Computed values

Q: What does EAM (force field) give for Pt4Cu (I4/m)?
A: The lowest optical phonon at the zone centre (negative if imaginary) is 93.55 cm⁻¹.

Q: What does rVV10 give for C6Br4O6Ru2 (C2/m) (pressure: 0.5 GPa)?
A: The calculated band gap is 2.03 eV.

Q: What does r2SCAN+D3(BJ)-ATM give for rhombohedral Sb (R-3m) (-0.5% biaxial strain in the (11-20) plane)?
A: The volume is 30.5 Å³ per atom.
Experimentally, unstrained Sb (R-3m) has a volume of 29.96 Å³/atom (4 K, diffraction).

Q: What does GGA-PBEsol give for In3Ga3As4Sb2 (P3m1) (remark: without LO-TO splitting)?
A: The highest zone-center phonon is 251 cm⁻¹.

Q: What does EAM (force field) give for Ti2Ni (I4/mmm) (-1.2% isotropic strain within the (001) plane)?
A: The energy relative to the unstrained cell is 0.616 meV/atom and the mean in-plane stress, positive in tension is -0.516 GPa.

Q: What does GGA-PBEsol give for LaNi4In (F-43m)?
A: The Poisson's ratio (Hill average) is 0.352, the longitudinal speed of sound in a polycrystal is 4.641 km/s, the transverse speed of sound in a polycrystal is 2.218 km/s and the elastic Debye temperature is 302.3 K.

Task: estimate the HSE12+SOC result for Ir2PdAl3 (P4/mmm).
Answer: density of states within about 0.2 eV of the Fermi level 0.130 states/eV per atom

Task: estimate the GGA-PBEsol result for Mg2GaSi (Amm2) ([100] axis strained uniaxially by -0.75%).
Answer: lowest optical phonon at the zone centre (negative if imaginary) 122.2 cm⁻¹

Task: estimate the GGA-PBEsol result for Mg2CdO3 (Immm).
Answer: static dielectric constant 18.8

Q: What does DFT-LDA give for TaV3C4 (Pm-3m)?
A: The density of states within about 0.2 eV of the Fermi level is 0.526 states/eV per atom.

Q: What does GGA-PBEsol give for K5H4Cl (Immm) (on the lattice of Rb5H4Cl)?
A: The static dielectric constant is 17.1.

Q: What does rev-vdW-DF2 give for La6As2PSb3 (C2/m)?
A: The density of states within about 0.4 eV of the Fermi level is 0.212 states/eV per atom and the energy of mixing from La2AsSb and La2PSb in the R-3m structure is 1.148 meV/atom.

Q: What does PET-OMat-S (machine-learned potential) give for Ta2WTiC4 (Amm2)?
A: The lowest optical phonon at the zone centre (negative if imaginary) is 111.8 cm⁻¹.

Task: estimate the rev-vdW-DF2 result for K2ThI2Br4 (C2/m).
Answer: volume 42.7 Å³ per atom

Task: estimate the r²SCAN result for ZnPd2Cu (Fm-3m) (+1.6% isotropic strain within the (110) plane).
Answer: density 10.31 g/cm³, mean distance to the nearest neighbour 2.589 Å, shortest distance from Cu to its first shell of neighbours 2.591 Å, longest distance from Cu to its first shell of neighbours 2.638 Å and strain normal to the (110) plane -1.327 %

Task: estimate the r²SCAN result for Au4Si (I-42m) (-4.5% uniaxial strain along [110]).
Answer: density of states within about 0.2 eV of the Fermi level 0.113 states/eV per atom and uniaxial stress, positive in tension -2.519 GPa